Simulation summary

When LaCu₂P₂ (lanthanum copper phosphide) (P4/nmm) is calculated with r2SCAN meta-GGA, the density is 6.49 g/cm³, the energy above competing phases is 24 meV/atom, the cohesive energy is 4.52 eV/atom and the states at Fermi level is 0.18 per eV per atom.
We ran r2SCAN meta-GGA on HgAl8As9 (I-4m2) and found that its magnetic moment is 0.0 μB per atom.
When NiAs-type NiSb is calculated with r2SCAN meta-GGA, the formation energy is -0.3 eV per atom. Measurements on it find a formation enthalpy of -0.343 eV/atom (NiAs type, 298 K).
When powellite (CaMoO₄) is calculated with r²SCAN+rVV10, the volume is 13 Å³ per atom. In experiments on it, the volume is 12.99 Å³/atom (298 K, diffraction).